Calculated properties

CoCu2Pd3Sn6 (#164)
functional: MACE-MPA-0 (machine-learned potential)
cell volume per atom: 19.7 A^3/atom

B4Pt5 (#194)
functional: PET-OMat-S (machine-learned potential)
cell volume per atom: 11.8 A^3/atom

HfS2 (#136)
functional: PBEsol
remark: doubtful
cell volume per atom: 22.2 A^3/atom

AlPt3 (#221), -0.8% (001) biaxial strain
functional: PET-OMat-S (machine-learned potential)
cell volume per atom: 14.9 A^3/atom

In2NP (#166)
functional: PET-OMAD-S (machine-learned potential)
cell volume per atom: 16.3 A^3/atom

ordered NaCuSe0.5Te0.5 (#99)
functional: r²SCAN+rVV10
cell volume per atom: 20.3 A^3/atom

ordered Hf0.25Zr0.75O2 (#25)
functional: PBEsol
cell volume per atom: 11.1 A^3/atom

AsF5 (I4/m), +1.6% biaxial strain in the (001) plane
functional: LDA
cell volume per atom: 12.2 A^3/atom
expt.: unstrained AsF5 (P63/mmc): volume 15.42 Å³/atom (diffraction)